DFT results

Crystal  Symmetry  Method  Result  observed
PbCu₂O₃  No. 67  r²SCAN  heat of formation -0.9 eV/atom  -
Ba₃CdON₂  No. 123  r2SCANh  calculated E_gap 1.1 eV  -
lead manganite  No. 186  r²SCAN  magnetic moment 0.0 μB per atom  -
tellurobismuthite (bismuth(III) telluride)  -  r2SCAN+rVV10  theoretical density 7.59 g/cm^3; energy above the convex hull of competing phases -64 meV per atom; crystal binding energy relative to isolated atoms 2.79 eV/atom  density = 7.7 g/cm³ (rhombohedral, 293 K), cohesive energy = 2.34 eV per atom (heats of formation)
Rb₂PoCl₆  No. 84  r²SCAN  magnetic moment 0.0 μB per atom  -
Fr₂Ac₃SbPo₄  No. 166  r2SCAN+rVV10  cell volume per atom 47 A^3/atom  -
UAlSi  No. 191  r²SCAN  maximum local moment m_max 2.32 μ_B; magnetization 0.00 T; abs(P(EF)) 0.0 %; energy change from FM to the most stable non-FM ordering -18 meV per magnetic atom  -
Li7N2F  R-3m  HSE  calculated E_gap 2.9 eV  -
NaFe₂OF₅  No. 44  PBE+U  theoretical density 3.42 g/cm^3  -
Cs2PdF4  P42/mnm  r2SCAN+rVV10  magnetic moment 0.0 μB per atom  -
Li₄Pt₃O₈  No. 212  r²SCAN  heat of formation -1.3 eV/atom  -
CuNi3MnO5  Cm  r2SCAN+U  maximum local moment m_max 4.20 μ_B; magnetization 0.72 T; energy change from FM to the most stable non-FM ordering -35 meV per magnetic atom  -
CsCuCo₂O₆  No. 2  r²SCAN  theoretical density 4.65 g/cm^3; energy above the convex hull of competing phases 30 meV per atom; crystal binding energy relative to isolated atoms 4.25 eV/atom  -
Tl₂Ca(CO₃)₂  No. 187  optB86b-vdW  heat of formation -1.7 eV/atom  -
ScSeI  No. 59  HSE  calculated direct band gap 2.34 eV  -
WMoSe₂S₂  No. 187  GW (G₀W₀@r2SCAN)  calculated E_gap 1.3 eV  WMoSe2S2 (alloy, P63/mmc): optical gap = 1.74 eV (nanostructure, UV-Vis absorbance)